Computed values

| compound | symmetry | system | theory | remark | result | observed |
|---|---|---|---|---|---|---|
| Rb<sub>3</sub>BrI<sub>2</sub> | P4/mmm, No. 123 | - | PET-OMAD-S (machine-learned potential) | - | V/N 38.7 Å3/atom | - |
| Zn<sub>4</sub>Se<sub>3</sub>Te | Cm, No. 8 | - | HSE06@PBE | - | calculated smallest direct gap 1.661 eV | - |
| CaHfTa<sub>2</sub>O<sub>8</sub> | P2, No. 3 | uniaxial [001] strain of -2.4%, laterally clamped | optB88-vdW | - | calculated smallest direct gap 4.099 eV | - |
| Ru3AuAlB7 | Pm | +1% biaxial strain in the (001) plane | PBEsol | - | average DOS within approximately ±0.4 eV of the Fermi level 0.284 states/eV per atom; avg. in-plane stress (+ = tension) 3.307 GPa | - |
| β-Ge<sub>3</sub>N<sub>4</sub> | - | ε<sub>biax</sub> = -0.75% in the (0001) plane | PBE | - | calculated band gap 2.33 eV | - |
| Ga<sub>4</sub>Te<sub>3</sub>S | P3m1, No. 156 | ε<sub>biax</sub> = -1% in the (0001) plane | PET-OMat-S+D3(BJ) (machine-learned potential) | - | V/N 27.4 Å3/atom | - |
| In<sub>2</sub>AsSb | P3m1, No. 156 | -3% uniaxial strain parallel to [0001] | PBE | - | calculated band gap 0.00 eV | InAs0.50Sb0.50 (alloy, zinc blende, F-43m): band gap = 0.11 eV (film, 5 K, magneto-infrared transmission) |
| LiMgPt4 | P-6 | - | MACE-MPA-0 (machine-learned potential) | without LO-TO splitting | highest phonon wavenumber at q = 0 (without LO–TO splitting) 350 cm⁻¹ | - |
| HfN | P6<sub>3</sub>/mmc, No. 194 | +1.2% uniaxial strain parallel to [0001] | MACE-MPA-0 (machine-learned potential) | - | min. optical phonon freq. at Γ (imag. as negative) 112.8 cm⁻¹ | - |
| B2 CoTi | Pm-3m | - | MACE-MPA-0 (machine-learned potential) | - | bulk modulus 163 GPa | bulk modulus = 154 GPa |
| Ta2VSi6 | C222 | - | PET-OMat-S (machine-learned potential) | - | formation energy per atom -0.46 eV per atom | - |
| Ge<sub>2</sub>BiSb<sub>3</sub>Te<sub>8</sub> | Cm, No. 8 | - | MACE-MPA-0 (machine-learned potential) | without LO-TO splitting | highest phonon wavenumber at q = 0 (without LO–TO splitting) 165 cm⁻¹ | - |
| Cd5HgS6 | P3m1 | - | HSE06+D3(BJ)-ATM | - | calculated smallest direct gap 1.696 eV | - |
| HfMoSe2Te2 | P3m1 | - | rVV10 | - | V/N 26.0 Å3/atom | - |
| YScIn2N4 | P2/m | - | PET-OMat-S (machine-learned potential) | - | formation energy per atom -0.78 eV per atom | - |
| In<sub>2</sub>Ga<sub>3</sub>Al<sub>3</sub>N<sub>8</sub> | Pm, No. 6 | under biaxial strain of -3% in the (001) plane, other dimensions fixed | mBJ | - | harmonic average of the effective mass of holes over crystal directions 0.838 m0 | - |
| Co2Ni3Cu3 | P4mm | +1% biaxial strain in the (110) plane | PBEsol | - | cell length a 2.467 Å; unit cell dimension c 14.18 Å; calculated density 9.324 g/cc; mean nearest-neighbor separation 2.437 Å; distance from nickel to the closest atom in its first coordination shell 2.426 Å; d<sub>max</sub> from Ni to its first coordination shell 2.519 Å | - |
| B1 CdSe | - | +3.6% uniaxial strain parallel to [111] | PBE | doubtful | average DOS within approximately ±0.2 eV of the Fermi level 0.184 states/eV per atom | - |
| tetragonal perovskite SrSnO<sub>3</sub> | - | ε<sub>biax</sub> = -3% in the (100) plane | r2SCAN | - | harmonic average of the effective mass of holes over crystal directions 1.629 m0; strain energy per atom 26.57 meV/atom; avg. in-plane stress (+ = tension) -10.89 GPa | - |
| AgAl | Pmmn, No. 59 | - | PBEsol | - | V/N 16.1 Å3/atom | AgAl (R-3m): volume = 17.18 Å³/atom (diffraction) |
| C14 ScFe2 | P63/mmc | -3% biaxial strain in the (10-10) plane | r2SCAN | - | net spin moment 1.04 μB per atom | ScFe2 (P63/mmc): net moment = 0.773 μB/atom (at 4 K, from magnetisation isotherms, on a powder) |
| FeCdO<sub>4</sub> | Imma, No. 74 | at a pressure of 9 GPa | WC | - | largest local magnetic moment (spin contribution) 1.639 μ_B | - |
| YAl<sub>3</sub>Te<sub>4</sub> | I422, No. 97 | - | SevenNet-0 (machine-learned potential) | - | V/N 27.7 Å3/atom | - |
| Fe<sub>2</sub>O<sub>3</sub> | R-3c, No. 167 | +1% uniaxial strain parallel to [1-100] | CHGNet 0.3.0 (machine-learned potential) | - | V/N 10.7 Å3/atom | unstrained Fe2O3 (R-3c): volume = 10.06 Å³/atom (diffraction) |